Within TM, Ba2SrRuSe6 in R-3 is found to have a total magnetic moment per atom of 0.25 μB per atom.

Within PET-OMat-S (machine-learned potential), trigonal Ag₂CuSn in P3m1 is found to have a lowest zone-center optical phonon frequency (negative if imaginary) of 44.39 cm^-1.

trigonal TiPtSe₄ in P-3m1 (at the lattice parameters of TiPtS₄) was studied in PBEsol+DMFT, where its maximum long-time d-shell magnetic moment in the paramagnetic phase equals 0.086 Bohr magnetons, its largest instantaneous d-electron local moment equals 1.496 Bohr magnetons and its quasi-particle mass in units of the bare band mass equals 1.081.

Within LDA, trigonal BaAg₂C₂O₆ in P-3 (remark: doubtful) is found to have a directionally averaged hole effective mass (harmonic mean) of 2.843 m_e.

Within HSE06, Ba5Bi2OSe in P4/mmm is found to have a formation enthalpy of -1.72 eV/atom.

monoclinic YAlN₂ in C2/m was studied in r²SCAN, where its average Al-site bond length (6 nearest neighbors) equals 2.218 Å.

monoclinic BaMg₂Si₂O₇ in C2/c was studied in r²SCAN, where its lowest zone-center optical phonon frequency (negative if imaginary) equals 53.45 cm^-1, its direction-averaged optical dielectric constant equals 2.743 and its directionally averaged long-wavelength refractive index equals 1.656.

orthorhombic MnSnPAs in I2₁2₁2₁ was studied in HSE12s (remark: not the ground state; doubtful: the result may owe much to the strain of another method's geometry), where its calculated VBM–CBM gap equals 0.00 eV.

Within r2SCAN+D3(BJ)-ATM, monoclinic La₄Zr₃TiBi₂Sb₂ in C2 is found to have a total magnetic moment per atom of 0.37 μB per atom.

orthorhombic AuS₂I in C222₁ was studied in DD-r2SCANH, where its calculated VBM–CBM gap equals 1.31 eV.

Within HSE12s, monoclinic CuNbO₃ in P2₁/c is found to have a calculated minimum vertical band gap of 2.162 eV and a median optical transition energy of 6.317 eV. Experiment gives CuNbO3 (C2/m) a smallest direct gap of 2.09 eV (powder, diffuse reflectance).

orthorhombic CaMg₃La₂Pt₄ in C222 was studied in HSE06 (remark: doubtful: it includes the strain energy of another functional's geometry), where its formation enthalpy equals -0.93 eV/atom.

tetragonal Ir₃P₂ in P-4m2 was studied in PET-OMat-S (machine-learned potential), where its formation enthalpy equals -0.35 eV/atom.

Within r²SCAN, monoclinic W₂Mo₂CrC₅ in Pm (ordered Amm2 structure with 0% unlike-atom pairs) is found to have an a-axis length of 2.883 Å, a unit-cell parameter b of 2.800 Å, a lattice constant c of 12.50 Å, a D_calc of 11.13 g/cm³ and an average nearest-neighbor distance of 2.158 Å.

monoclinic Zn₂SeTe in Cm was studied in PBEsol, where its formation enthalpy equals -0.50 eV/atom.

Within HSEsol, orthorhombic CIF₃ in Cmc2₁ (+1.5% isotropic strain within the (010) plane) is found to have a calculated minimum vertical band gap of 4.750 eV.